| Crystal | Symmetry | Case | Theory | Remark | Result | observed |
|---|---|---|---|---|---|---|
| double perovskite Cs2NaFeCl6 | Fm-3m, cubic | - | AM05 | - | spin magnetic moment μ_S on the iron atom 3.83 μB | ordered moment = 3.4 μB (for Fe, 1.5 K, neutron powder diffraction) |
| rock-salt BaSe | Fm-3m | - | MS2 | - | bulk modulus B_0 39 GPa | bulk modulus = 36 GPa (NaCl type, mean cation polyhedral modulus, equals crystal's by symmetry) |
| ErCl3 | C2/m, monoclinic | - | PBE0 | 4f levels left out | theoretical bandgap energy 7.42 eV | - |
| USi3 | Pm-3m | - | revPBE+D3 | - | V/N 15.3 A^3/atom | volume = 16.44 Å³/atom (diffraction) |
| RbBa2P5O15 | Pc | - | revPBE+D3 | - | cell length a 8.756 angstrom; b-axis length 7.340 angstrom; c 14.004 angstrom; interaxial angle β 128.41 deg | - |
| hP12-WB2 | - | - | rVV10 | - | ΔH_f -0.27 eV per atom | - |
| orthorhombic LaFeO3 | Pnma | - | BLYP | - | cell length a 5.752 angstrom; b-axis length 7.973 angstrom; c 5.616 angstrom | a = 3.92 Å (perovskite, on the paper's own axes) |
| magnetite (Fe3O4) | - | - | PBE | - | v_L 6.82 km s⁻¹; transverse sound velocity v_t 3.23 km s⁻¹; Debye temperature T_D 494 K | longitudinal speed of sound = 7.4 km/s (magnetite, mean value for mineral), transverse speed of sound = 3407 m/s (magnetite, inverse spinel, single crystal, isotropic aggregate average from single-crystal constants, GHz ultrasonic interferometry), Debye temperature = 548 K (298 K, IR absorption) |
| YNiSi3 | Cmmm, orthorhombic | - | HSEsol | - | ΔH_f -0.80 eV per atom | - |
| ScAlO3 perovskite | Pnma | - | r2SCAN | - | ΔH_f -3.58 eV per atom | - |
| ordered In0.5Al0.5P | I-42d, tetragonal | r²SCAN-relaxed geometry | r2SCANh | - | theoretical direct gap E_g^dir 2.46 eV | In0.5Al0.5P (zincblende random alloy, F-43m): smallest direct gap = 2.6 eV (film, low-temperature optical absorption) |
| B33 HfPt | Cmcm, orthorhombic | - | LDA | - | V/N 17.9 A^3/atom | HfPt (Pm-3m): volume = 16.85 Å³/atom (diffraction) |
| wurtzite ZnS | P6_3mc, hexagonal | - | MS2 | - | G_iso 34.6 GPa; E (polycrystalline average) 90.8 GPa; polycrystalline Poisson's ratio ν 0.312; second-order elastic constant C11 129 GPa; second-order elastic constant C12 61.6 GPa; second-order elastic constant C13 47.6 GPa | shear modulus = 33.3 GPa (single crystal), Young's modulus = 87.3 GPa (single crystal), Poisson's ratio = 0.31 (single crystal), C11 = 122 GPa (single crystal, ultrasonic), C12 = 59 GPa (single crystal, ultrasonic), C13 = 45 GPa (wurtzite (2H), single crystal, 298 K) |
| natisite-type Li2TiGeO5 | - | - | revPBE | - | ε_∞ 3.61 | - |
| ZnB12O14(OH)10 | P21/c | - | r2SCAN+rVV10 | - | theoretical direct gap E_g^dir 6.39 eV | - |
| B3 BeTe | - | r²SCAN-relaxed geometry | G₀W₀@r2SCAN | - | theoretical bandgap energy 3.26 eV | band gap = 2.8 eV (indirect) |
| GdAl2 | Fd-3m, cubic | - | r2SCANh | - | spin magnetic moment μ_S on the gadolinium atom 7.29 μB | - |
| Tl2CdSnSe4 | I-42m, tetragonal | - | r2SCAN | - | cell length a 8.161 angstrom; c 6.933 angstrom | a = 8.049, c = 6.857 Å (polycrystal, powder X-ray diffraction) |
| Ba6BiB3S12 | P21/c | - | HSEsol | - | V/N 24.8 A^3/atom | volume = 25.68 Å³/atom (293 K, diffraction) |
| Ti3AlC2 MAX phase | - | - | r2SCAN0 | - | bulk modulus B_0 185 GPa | bulk modulus = 165 GPa (sound velocities) |
| cubic Laves phase HfV2 | - | - | optB86b-vdW | - | V/N 15.9 A^3/atom | volume = 16.80 Å³/atom (diffraction) |
| LaNiO2 | P4/mmm | - | BLYP | - | spin magnetic moment μ_S on the nickel atom 0.71 μB | - |
| K2ReH9 | P-62m | - | revPBE+D3 | - | V/N 11.6 A^3/atom | volume = 12.23 Å³/atom (diffraction) |
| KV4O10 | Cmcm | - | PBE | the same as without the splitting, since it is a metal in PBE | maximum Gamma-point phonon wavenumber with the LO-TO correction 1043 1/cm | - |